Formula, Space group, System, Method, Remark, Result, lab value
CrB-type zirconium monosilicide, -, "+3% equibiaxial strain in (010), other strain components zero", DFT-HSE06, doubtful, mean Fermi velocity ⟨vF⟩ 4.773 10⁵ m/s, -
AlB3GaN5, R3m, -, DFT-HSE06, -, formation energy -0.78 eV per atom, -
Mg2NbRh4In, P4/mmm, -, SCAN+rVV10, -, calculated VBM–CBM gap 0.00 eV, -
Ag2Au, I4/mmm, -, r2SCAN+SOC, -, density of states within about 0.2 eV of the Fermi energy 0.275 states/eV per atom, -
Al2GaInN4, R-3m, -3% axial strain in the [0001] direction, DFT (LDA), -, calculated VBM–CBM gap 1.98 eV, -
CdPb4S5, R-3m, lattice parameters set to Pb4CdSe5 values, DFT-r2SCAN, -, calculated VBM–CBM gap 1.10 eV, -
CaIrLa2, R3m, -, DFT-PBEsol, -, cell volume per atom 35.6 Å3/atom, -
zinc tin trioxide (ZnSnO3), C2/m, -, mBJ, -, calculated minimum vertical band gap 2.622 eV, "ZnSnO3 (R-3): optical gap 3.7 eV (at an unstated temperature, by optical absorption)"
BCaPPt2, I4mm, -, DFT (LDA), -, calculated VBM–CBM gap 0.00 eV, -
PbS2Sn, R-3m, +0.5% (0001) biaxial strain, DFT-r2SCAN, -, cell volume per atom 25.7 Å3/atom, -
CoNi3, C2/m, -, DFT-PBEsol, -, a-axis lattice constant 4.235 Å; b 2.447 Å; unit-cell edge length c 8.141 Å; density 9.395 g/cc; average nearest-neighbor distance 2.442 Å; average distance d_avg from Ni to the 12 nearest atoms 2.451 Å, -
NScZr3, Pm-3m, -, DFT (LDA), -, density of states within about 0.2 eV of the Fermi energy 0.901 states/eV per atom, -
La2YF3At6, Cm, -, PET-MAD-S 1.6+D3(BJ) (machine-learned potential), -, bulk modulus 26 GPa, -
K2LiNaSeTe, I212121, -, DFT-PBEsol, -, electron effective mass m* 0.24 m_0, -
Rb3YCl6, R-3, on the lattice of Rb3YBr6, DFT-r2SCAN, -, average nearest-neighbor distance 2.913 Å; mean first-shell distance ⟨R⟩ for the Cl site 2.681 Å, -
C, R-3m, -, SCAN+rVV10, -, cell volume per atom 8.9 Å3/atom, "C (Fd-3m): volume 5.67 Å³/atom (323 K, diffraction)"
C2Ga2Mo3Ti, P3m1, -, SevenNet-l3i5 (machine-learned potential), -, frequency of the lowest Γ-point optical mode (negative values denote imaginary frequencies) 60.15 1/cm, -
AlHfNb2, P4/mmm, -, DFT-HSE06, -, density of states within about 0.2 eV of the Fermi energy 0.634 states/eV per atom; mean Fermi velocity ⟨vF⟩ 3.549 10⁵ m/s; Hill shear modulus 74.03 GPa; Young's modulus E in the Hill approximation 188.0 GPa; elastic tensor component C11 204.8 GPa; elastic tensor component C12 121.6 GPa, -
1T-titanium disulphide, -, +2% axial strain in the [11-20] direction, r2SCAN+D3(BJ), -, frequency of the lowest Γ-point optical mode (negative values denote imaginary frequencies) 128.8 1/cm, -
Cs4CuO2RbSe, P4/mmm, -, DFT-r2SCAN, -, cell volume per atom 35.2 Å3/atom, -
V2Cu, Fmmm, on the lattice of V2Pd, r2SCAN+SOC, -, frequency of the lowest Γ-point optical mode (negative values denote imaginary frequencies) 115.3 1/cm, -
Mg4CuSi, I422, -, DFT-PBEsol, -, electrical resistivity at 300 K 11.7 μΩ-cm, -
AuClS2, C2221, -, HSE06+D3, -, calculated minimum vertical band gap 1.909 eV, -
Cd3HgS2Se2, R3m, -, DFT-PBEsol, -, elastic tensor component C44 13.74 GPa; ν (Hill average) 0.370; polycrystalline longitudinal elastic wave velocity vl 3.602 km/s; transverse elastic wave velocity in the polycrystal 1.635 km/s; Debye temperature derived from elastic moduli 183.9 K, -
La2YCu3O6, C2/m, -, MACE-MPA-0+D3(BJ) (machine-learned potential), -, formation energy -2.46 eV per atom, -
Al3As2Sb, P3m1, -, DFT-PBEsol, doubtful, electron effective mass m* 0.10 m_0, -
InPdSb, P3m1, -, DFT-PBEsol, without LO-TO splitting, ω_max(Γ) 169 1/cm, -
Hf4ZnSnN2, P-6m2, -, DFT-PBEsol, -, calculated VBM–CBM gap 0.00 eV, -
Se4SnZn2, I-4, -, WC, -, calculated minimum vertical band gap 0.709 eV, -
PdPt5Ta4, Amm2, -, DFT (LDA), doubtful: it includes the strain energy of another functional's geometry, ΔH_mix relative to Ta2Pd3 (I4/mmm) and Ta2Pt3 (I4/mmm) -15.62 meV/atom, -
Ge2SSeTe2, Imm2, -, MACE-MPA-0 (machine-learned potential), doubtful: it relaxed to a cell whose proportions differ from the given one's by over 8%, cell volume per atom 25.5 Å3/atom, -
Cu3Sn, P63/mmc, +2% biaxial strain in the (0001) plane, DFT-PBEsol, doubtful, strain-induced change in total energy 5.813 meV/atom, -